DFT results

Q: What does DFT-r2SCAN give for Ba2Ir2OS3 [Pm]?
A: The density of states within about 0.4 eV of the Fermi level is 0.404 states/eV per atom.

Task: estimate the DFT-PBEsol result for the (110) AlCu2Ta surface [P4/mmm] (film thickness 4.0 Å).
Answer: work function 4.29 eV

Q: What does r²SCAN+rVV10 give for Zr replacing Fe (Zr_Fe) (site 1 of 2) in Fe3O4 [Amm2] (on 1 of 18 sublattice sites)?
A: The density of states within about 0.4 eV of the Fermi level is 0.309 states/eV per atom, the spin polarisation near the Fermi level is -18.75 %, the net spin moment of the cell is 4.588 μB and the largest spin moment on one atom is 3.834 μB.

Task: estimate the rev-vdW-DF2 result for Ag2Br6Cr [R-3].
Answer: energy of formation -0.70 eV/atom

Task: estimate the DFT (LDA) result for a nanosheet of Sb3Se4 [C2/m] (2-layer).
Answer: work function 4.60 eV

Q: What does DFT-PBEsol give for the (100) AlBaInPd2 surface [P4/nmm] (film thickness 9.1 Å)?
A: The density of states within about 0.2 eV of the Fermi level is 0.622 states/eV per atom.

Experiment gives LiO8Ta3 (C2/c) a volume of 11.41 Å³/atom (diffraction).
Q: What does DFT-r2SCAN give for lithiotantite (LiO8Ta3)?
A: The volume is 11.4 Å³/atom.

Task: estimate the PET-OMat-S (machine-learned potential) result for P replacing Ge (P_Ge) in ordered Ge0.125Si0.875 [Pmn21] (on 1 of 4 sublattice sites).
Answer: substitution energy 0.07 eV

Q: What does r²SCAN+SOC give for AuCo2Te4 [I41/amd]?
A: The density of states within about 0.4 eV of the Fermi level is 0.327 states/eV per atom.

Task: estimate the DFT-r2SCAN result for Ge substituting for Al in Sr2AlBiO6 [P21/c] (1 in 4).
Answer: substitution energy 3.54 eV

Q: What does HSE06+D3(BJ) give for Cl replacing Se (Cl_Se) (site 1 of 5) in Hf2Pt3Se5Te5 [Cm] (on 1 of 10 sublattice sites) (remark: doubtful: it includes the strain energy of another functional's geometry)?
A: The substitution energy is 0.29 eV.

Q: What does r²SCAN+SOC give for Pt substituting for Pd in Ca6Pd2Ge [P31m] (1 in 6)?
A: The density of states within about 0.4 eV of the Fermi level is 0.549 states/eV per atom.

Q: What does DFT-r2SCAN give for a neutral Si self-interstitial (Si_i) in Mg2Si [P-62m] (54-atom simulation cell)?
A: The density of states within about 0.4 eV of the Fermi level is 0.129 states/eV per atom.

Q: What does LAK give for MgPb4Se5 [C2/m]?
A: The calculated widest gap near the Fermi level is 0.940 eV and the calculated gap between filled and empty levels is 0.940 eV.

Q: What does DFT-HSE06 give for the (010) AsGaIn2P2 surface [Cm] (film thickness 10.2 Å)?
A: The mean distance to the nearest neighbour is 2.437 Å, the distance between the film's outermost nuclei is 8.897 Å and the shortest distance between two atoms is 2.319 Å.

Q: What does HISS+SOC give for the (100) surface of CaBiO2I [I4mm] (4.0 Å film) (remark: doubtful: it includes the strain energy of another functional's geometry)?
A: The surface energy is 0.44 J/m2.